First-principles data

r2SCAN predicts that cubic Zr₆AgIn in Pm3̄ has a lattice constant a of 5.588 Å.
MACE-MPA-0 (machine-learned potential) predicts that CaC2-type YC₂ has a volume of 14.0 Å³/atom. When it is measured, the volume is 13.95 Å³/atom (diffraction).
rMS-RPBEl gives the (001) surface of Y5AuTe4 in I4/m (12.1 Å film) (remark: doubtful) a density of states within about 0.2 eV of the Fermi level of 0.530 states/eV per atom.
PBEsol predicts that the (001) surface plane of tetragonal IrRh₂ in I4₁/amd (22.8 Å thick film) has a density of states within about 0.2 eV of the Fermi level of 1.290 states/eV per atom.
PBEsol predicts that ScZn2 in P63/mmc has a density of states within about 0.4 eV of the Fermi level of 0.852 states/eV per atom.
HISS predicts that cubic Zr₃GeO₈ in P4̄3m has a calculated band gap of 6.66 eV.
r2SCAN predicts that the (001) surface plane of monoclinic In₃Se₂S₂ in C2/m (6.6 Å thick film) has a surface energy of 0.29 J/m2.
r2SCAN gives the (001) surface of ScIrGa in Pnma (7.5 Å film) a surface energy of 1.97 J/m2.
rev-vdW-DF2 gives sulfur-site nitrogen (N_S) (site 2 of 3) in monoclinic Ta₂PdS₆ in C2/m (1 in every 18 substituted) a density of states within about 0.4 eV of the Fermi level of 0.196 states/eV per atom.
r2SCAN+rVV10 predicts that a neutral Fe-on-Pd antisite in FePd3 in P63/mmc (24-atom cell, Fe-rich) (remark: doubtful: it includes the strain energy of another functional's geometry) has a formation energy of 0.09 eV.
BEEF-vdW gives Te substituting for Cl (1-fold site) in K4Ru2OCl10 in I4/mmm (1 in 20) (remark: doubtful: it includes the strain energy of another functional's geometry) a substitution energy of 2.44 eV.
r2SCAN predicts that a slab model of the (110) surface of Mg₄AgIn₅ (roughly 9 Å in thickness, outermost In sites occupied by Ga) has a calculated band gap of 0.00 eV.
PBEsol predicts that FeSn in Cmmm has a density of states within about 0.4 eV of the Fermi level of 0.922 states/eV per atom, a spin polarisation near the Fermi level of -36.63 % and a largest spin moment on one atom of 1.806 μB. When FeSn (P6/mmm) is measured, the ordered moment is 1.55 μB (for Fe, 4.2 K).
PBEsol predicts that indium-site cadmium (Cd_In) in rhombohedral InAl₃P₄ in R3m (1 in every 4 substituted) (remark: doubtful: the moment doesn't fit the electron count, so bands are partly filled on this k-mesh) has a net spin moment of the cell of 0.556 μB and a largest spin moment on one atom of 0.089 μB.
PBEsol predicts that hexagonal Ba₅As₃ in P6₃/mcm has a volume of 36.4 Å³/atom.
r2SCAN predicts that indium-site aluminum (Al_In) (site 2 of 2) in monoclinic Ni₆In₂SnSb in P2 (1 in every 6 substituted) has a lattice constant a of 4.150 Å, a lattice constant b of 7.180 Å, a lattice constant c of 5.096 Å, a mean distance from the doped site to its 8 nearest neighbours of 2.599 Å and a change in volume per atom of -1.233 %.
r2SCAN predicts that CaSn2Bi2 in P21/m has a density of states within about 0.4 eV of the Fermi level of 0.396 states/eV per atom.
r2SCAN gives Ga4NAsPSb in C2 a mean electron effective mass of 0.08 m_e.
r2SCAN+rVV10 predicts that a neutral nickel monovacancy (V_Ni) (8-fold site) in monoclinic SrY₂Ni₄Ga₂ in C2/m (cell size N_atoms = 27) has a density of states within about 0.4 eV of the Fermi level of 0.652 states/eV per atom.
HSE06 predicts that the (111) surface plane of ceria (CeO₂) (6.2 Å thick film) has a calculated smallest direct gap of 3.667 eV. As measured, bulk CeO2 (cubic fluorite, Fm-3m) has a smallest direct gap of 3.27 eV (powder, UV-vis absorption).
SevenNet-0 (machine-learned potential) gives the (110) surface of V2Mo in I4/mmm (12.8 Å film) a surface energy of 2.98 J/m2.
PBEsol gives a neutral Ca vacancy in NaCaCoH6 in F-43m (36-atom cell, from the pure elements) a formation energy of 7.02 eV.
LDA predicts that a neutral Ga vacancy (site 4 of 4) in Ga2AlN3 in Pm (48-atom cell, from the pure elements) (remark: doubtful: it includes the strain energy of another functional's geometry) has a formation energy of 7.80 eV.
r2SCAN+D3(BJ) gives trigonal CsKNaP in P3̄m1 a volume of 33.6 Å³/atom.